Simulation summary

WNbTe4 (tungsten niobium telluride), neutral niobium antisite on the tellurium site (Nb_Te) (next to 2 Nb and 1 W) in a sheet, 36-atom supercell
functional: DFT-PBEsol
remark: doubtful
work function Φ: 4.85 eV

L12 NbCo3 (Pm-3m), (111) surface, 8.3 Å film
functional: DFT-PBEsol
work function Φ: 4.97 eV

(1 0 0)-oriented HFeSe2 surface (Pnma), 17.9 Å thick
functional: DFT-PBE
remark: doubtful
work function Φ: 4.82 eV

Mo3WSi8 (Immm), (010) surface, 11.8 Å film
functional: DFT-r2SCAN
work function Φ: 4.59 eV

NiPdSi2 (nickel palladium silicide) (Pmn21), (1 0 0)-oriented surface, 10.2 Å thick
functional: DFT-PBEsol
work function Φ: 4.77 eV

RuCuAl4 (I422), (100) surface, 9.0 Å film
functional: DFT-PBE
work function Φ: 4.29 eV

VCoSi (vanadium cobalt silicide) (Pnma), (1 0 0)-oriented surface, 11.9 Å thick
functional: DFT-PBEsol
work function Φ: 4.95 eV

IrPd2NiSi2 (iridium palladium nickel silicide) (P3m1), (11-20)-oriented surface, 7.9 Å thick
functional: DFT-r2SCAN
work function Φ: 4.82 eV

WMo2Si6 (C222), (001) surface, 13.2 Å film
functional: DFT-r2SCAN
work function Φ: 4.14 eV

(0 0 1)-oriented cubic NbC surface, 9.0 Å thick
functional: DFT-PBE
work function Φ: 3.55 eV
observed: NbC (Fm-3m): work function 4.02 eV (298 K)

(10-10)-oriented hcp Cd surface, 12.7 Å thick
functional: DFT-PBEsol
work function Φ: 4.21 eV
observed: Cd (hexagonal close-packed, P63/mmc): work function 4.07 eV (photoelectric)

(0 1 0)-oriented intermetallic MoAl2 surface (Cmmm), 6.1 Å thick
functional: DFT (LDA)
work function Φ: 4.54 eV

BiSb (P2/c), (001) surface, 12.8 Å film
functional: DFT-PBEsol
remark: doubtful
work function Φ: 4.22 eV

(0 0 1)-oriented B11 TiCu surface, 5.8 Å thick
functional: DFT (LDA)
work function Φ: 3.55 eV

Zr2AlN (P63/mmc), (10-10) surface, 5.6 Å film
functional: DFT-PBEsol
work function Φ: 3.61 eV

TiSSe, sulfur-site arsenic (As_S) in a sheet, 1 out of 12
functional: DFT-PBEsol
work function Φ: 5.58 eV

Ti4NbN5 (Immm), (001) surface, 22.8 Å film
functional: PW91
work function Φ: 2.79 eV

(1 1 1)-oriented intermetallic Al3Co surface (Pm-3m), 10.8 Å thick
functional: DFT-PBE
work function Φ: 4.26 eV

(1 1 0)-oriented full-Heusler TiAlRu2 surface, 4.3 Å thick
functional: DFT-PBEsol
work function Φ: 4.70 eV

FeB-type HfSi (Pnma), (001) surface, 13.0 Å film
functional: WC
work function Φ: 4.22 eV

Li2PdGa (F-43m), (110) surface, 12.8 Å film
functional: DFT-PBEsol
work function Φ: 3.79 eV

Bi5SbSeTe8, neutral bismuth antisite on the tellurium site (Bi_Te) (site 2 of 8) in a sheet, 30-atom supercell
functional: r2SCAN+D4
remark: doubtful
work function Φ: 5.17 eV

(1 0 0)-oriented intermetallic Ni2CuSn surface (Ama2), 8.5 Å thick
functional: DFT-PBEsol
work function Φ: 4.77 eV

(1 1 0)-oriented B2 VMn surface, 4.0 Å thick
functional: DFT-PBE
remark: doubtful
work function Φ: 4.32 eV

(0 1 0)-oriented ordered W0.5Mo0.5Si2 surface (Cmmm), 7.9 Å thick
functional: AM05
work function Φ: 4.31 eV

HfTiN2 (P-3m1), (10-10) surface, 10.5 Å film
functional: RPBE
work function Φ: 3.54 eV

(11-20)-oriented intermetallic AuCd surface (P-6m2), 6.1 Å thick
functional: PBE+D3
work function Φ: 4.04 eV

(0 0 1)-oriented B20 NiSi surface (P213), 8.9 Å thick
functional: r2SCAN+rVV10
work function Φ: 4.86 eV
observed: NiSi (Pnma): work function 4.82 eV

(0 1 0)-oriented intermetallic BaSrBi surface (Imm2), 10.4 Å thick
functional: PBE+D3
work function Φ: 2.33 eV

(0 0 1)-oriented cubic TiC surface, 6.4 Å thick
functional: DFT (LDA)
work function Φ: 4.80 eV
observed: work function 3.8 eV ((001) face, experiment quoted from Oshima et al.)

(1 0 0)-oriented intermetallic PtNi3Al4 surface (Cmmm), 8.7 Å thick
functional: DFT-r2SCAN
work function Φ: 4.30 eV

(1 1 0)-oriented inverse Heusler Mn2CoAl surface (F-43m), 8.0 Å thick
functional: PBE+D2
remark: doubtful
work function Φ: 4.82 eV